Computed values

CsCaClI2 (P4/mmm, No. 123) by LDA (remark: doubtful: it includes the strain energy of another functional's geometry) -> enthalpy of formation -2.25 eV per atom
Sn2Ge2SeS2Te (Pm, No. 6), uniaxially strained by -1.6% along [001] by rev-vdW-DF2 -> unit-cell parameter a 4.692 Å, b-axis lattice constant 3.990 Å, c-axis length 10.98 Å, ρ_calc 5.277 g/cm^3, average nearest-neighbor distance 2.591 Å, minimum first-shell distance around Te 2.900 Å
4H-SiC (P63mc), -1% uniaxial strain along [11-20] by MACE-MPA-0 (machine-learned potential) (remark: without LO-TO splitting) -> highest phonon wavenumber at q = 0 (without LO–TO splitting) 880 1/cm; vs observed: unstrained SiC (3-layer polytype, F-43m): highest zone-centre phonon 795 cm⁻¹ (Raman)
InB2As3 (Fmm2, No. 42) by LDA -> V/N 20.0 A^3/atom
SnSi5 (C2/m, No. 12) by PET-OMat-S (machine-learned potential) -> bulk elastic modulus 74 GPa
Sn3Ge3Si4 (Imm2, No. 44) by PBE -> enthalpy of formation 0.12 eV per atom
Nb2CrN3 (P-6m2, No. 187) by PBEsol -> V/N 9.7 A^3/atom
Sr2MnNiO5 (Ima2, No. 46) by PBE+U -> unit-cell parameter a 16.09 Å, b-axis lattice constant 5.613 Å, c-axis length 5.538 Å